crystal, space group, system, functional, volume [Å³/atom], experimental value
HfZrO4, P21/c, -, MACE-MPA-0 (machine-learned potential), 13.0, -
monoclinic Mg6O5S, "P2/m, monoclinic", -2.25% uniaxial deformation along [010], PBEsol, 10.6, -
orthorhombic ZrTi2Si2Ge, "Cmmm, orthorhombic", at 5 gigapascals, PBE, 15.7, -
tetragonal RuCoPdSi6, "I4mm, tetragonal", -, PBE, 14.9, -
tetragonal LaYAl2O6, "I-42m, tetragonal", "biaxial ε∥ = -2.4%, (001) plane", MACE-MPA-0 (machine-learned potential), 10.5, -
HfWTaC3, P3m1, -, PBE, 11.2, -
TiTa, P4/mmm, -, MACE-MPA-0 (machine-learned potential), 17.8, -
MnFeNi6, P4/mmm, +1.2% biaxial strain in the (110) plane, PBE, 11.4, -
tetragonal Rb2KTaO8, "I-42m, tetragonal", -, MACE-MPA-0 (machine-learned potential), 17.5, -
trigonal ordered Ga0.5Al0.5N, "P3m1, trigonal", -, PET-OMat-S+D3(BJ) (machine-learned potential), 11.0, -
rhombohedral NaAu4Sb2, "R-3m, rhombohedral", -, r2SCAN, 22.8, -
Ag2PbSnS4, C2/m, -, LDA, 19.9, -
tetragonal ditantalum silicide, "I4/mcm, tetragonal", "biaxial ε∥ = -1%, (100) plane", MACE-MPA-0 (machine-learned potential), 16.0, -
rhombohedral tellurium(VI) oxide, "R-3c, rhombohedral", -, MACE-MPA-0+D3(BJ) (machine-learned potential), 11.8, volume 11.35 Å³/atom (diffraction)
Si3GeN4SeO, P1, P1 order with 54% unlike pairs, PBEsol, 13.4, -
orthorhombic Nb2RuIrO8, "Cmmm, orthorhombic", -, SevenNet-0 (machine-learned potential), 11.6, -